crystal  space group  functional  remark  ΔHf [eV/atom]  measured
ErAu4  I4/m, #87  DFT (PBEsol)  -  -0.56  -
PdAuCu2Sn2  Imma  LAK  doubtful: it includes the strain energy of another functional's geometry  -0.02  -
NbIr8  I4/mmm, #139  DFT (PBEsol)  -  -0.23  -
CuCd2GaTeS3  Cm, #8  HSE06 hybrid DFT  -  -0.62  -
Zn3CoTe4O12  P-1, #2  r²SCAN+rVV10  -  -1.28  -
TaNbMoMn  P4mm, #99  r2SCAN meta-GGA  -  -0.06  -
Ta2CN  Cmc2_1, #36  HSE06 hybrid DFT  doubtful: it includes the strain energy of another functional's geometry  -0.80  -
RuGa2  Fddd, #70  DFT (PBEsol)  -  -0.44  formation enthalpy = -123 kJ/mol, or -0.4249 eV/atom (powder, high-temperature direct synthesis calorimetry)
K2CuBrCl6  I4/mmm, #139  MACE-MPA-0 (machine-learned potential)  -  -1.07  -
Al5As3Sb2  R3m, #160  r²SCAN+SOC  doubtful: it includes the strain energy of another functional's geometry  -0.44  -
Sr3Ca5Ni2S12  R32, #155  DFT (PBEsol)  -  -1.55  -
YScPt  P-62m, #189  rev-vdW-DF2  doubtful: it includes the strain energy of another functional's geometry  -1.00  -
Ti2V6C4AsP3  Cm, #8  PET-OMat-S (machine-learned potential)  -  -0.76  -
Rb2MoWCl12  R-3m, #166  optPBE-vdW  doubtful: it includes the strain energy of another functional's geometry  -1.40  -
FeNi5  Cmmm, #65  DFT (PBEsol)  -  -0.06  -
Ba4V2Se5S3  P1  r2SCAN meta-GGA  -  -1.81  -